SG4 run on CdBiAsO5 (No. 2), (001)-plane biaxial strain: -1.5% finished: computed E_gap = 3.1 eV
SCAN run on ruthenium, applied [1-100]–[0001] shear of +1.12% finished: computed E_gap = 0.0 eV; vs expt.: unstrained Ru (P63/mmc): band gap = 0 eV (a metal, no gap)
DD-r²SCANH run on C7H5FO2 (P21) finished: computed E_gap = 4.7 eV
r2SCAN meta-GGA run on Sc2IrCo (No. 141) finished: computed E_gap = 0.0 eV
HSEsol run on Rb3KZn2Pb2 (No. 6), in the Rb3KCd2Pb2 lattice finished: computed E_gap = 0.3 eV
HSE06+D3(BJ) run on urea phase IV (CH4N2O), at 1 GPa (remark: doubtful: it relaxed to a cell whose proportions differ from the given one's by over 8%) finished: computed E_gap = 7.1 eV
r2SCAN meta-GGA run on Sn5STe4 (No. 44), at 4 GPa finished: computed E_gap = 0.0 eV
HSE06+D3(BJ) run on InGa3S4 (R3m), at 8 GPa finished: computed E_gap = 1.7 eV
MGGAC run on B5AlP5As (No. 156), under uniaxial strain of +3% in the [11-20] direction, other dimensions fixed finished: computed E_gap = 0.2 eV
HSE12 run on Mg4CdHgSn2Se8 (Pm) finished: computed E_gap = 2.0 eV
AM05 run on Cd3HfRh8 (P3m1) finished: computed E_gap = 0.0 eV
HSE06 hybrid DFT run on Rh5Fe (P4/mmm) finished: computed E_gap = 0.0 eV
rMGGAC run on Hf4CdC2As (P-6m2) finished: computed E_gap = 0.0 eV
GFN1-xTB (tight binding) run on spinel titanium disulfide, -1.6% [001] uniaxial strain finished: computed E_gap = 0.3 eV; vs expt.: TiS2 (P-3m1): band gap = 0.3 eV (give or take 0.1, an indirect gap, at an unstated temperature, by angle-resolved photoemission, on a nearly stoichiometric sample)
HSE06 hybrid DFT run on HfTaSi2C4 (No. 156) finished: computed E_gap = 0.0 eV
HSE06 hybrid DFT run on LiCo2IO6 (No. 146) (remark: doubtful: two programs disagree under PBEsol) finished: computed E_gap = 2.0 eV
optB86b-vdW run on IrAgCu2 (P2/m) finished: computed E_gap = 0.0 eV
HSE06 hybrid DFT run on Hg4SSe2Te (No. 121) finished: computed E_gap = 0.0 eV
vdW-DF-cx run on V6Ni3Pt (Amm2), at 12 GPa finished: computed E_gap = 0.0 eV
HSE06 hybrid DFT run on Ba6Bi3S2 (No. 139) finished: computed E_gap = 0.0 eV
DFT (PBEsol) run on Si3GeO8 (No. 71) finished: computed E_gap = 3.8 eV
HSE03 run on Co3Pd2Ni3 (No. 156) finished: computed E_gap = 0.0 eV
DFT (PBEsol) run on LiSbSe2 (No. 166), in the InSbSe2 lattice finished: computed E_gap = 0.5 eV
WC run on Ti5MoFe6 (No. 71) finished: computed E_gap = 0.0 eV